ordered TiSi0.75Ge0.25 (Fmmm) by MACE-MPA-0 (machine-learned potential) -> V/N 15 Å³ per atom
In2GaN3 (Cm), uniaxial [001] strain of +2.4% by PET-MAD-S 1.6+D3(BJ) (machine-learned potential) -> V/N 14 Å³ per atom
LiNbO3 (C2/m), uniaxial [100] strain of -1.6% by MACE-MPA-0 (machine-learned potential) -> V/N 13 Å³ per atom [measured: unstrained LiNbO3 (R3c): volume 10.62 Å³/atom (293 K, diffraction)]
CdMg4SSe4 (Imm2) by PBEsol+U -> V/N 26 Å³ per atom
ordered Sn0.75Ge0.25O2 (Cmmm), uniaxial [010] strain of +1% by PET-OMAD-S (machine-learned potential) -> V/N 12 Å³ per atom
LaSb2 (Cmce), -1.2% biaxial strain parallel to (001) by DFT (PBEsol) -> V/N 29 Å³ per atom
NaBaV2O6 (P4/mmm) by PBE+U -> V/N 12 Å³ per atom
VMo3C2 (Pc), -1% biaxial strain in the (001) plane by DFT (PBEsol) -> V/N 12 Å³ per atom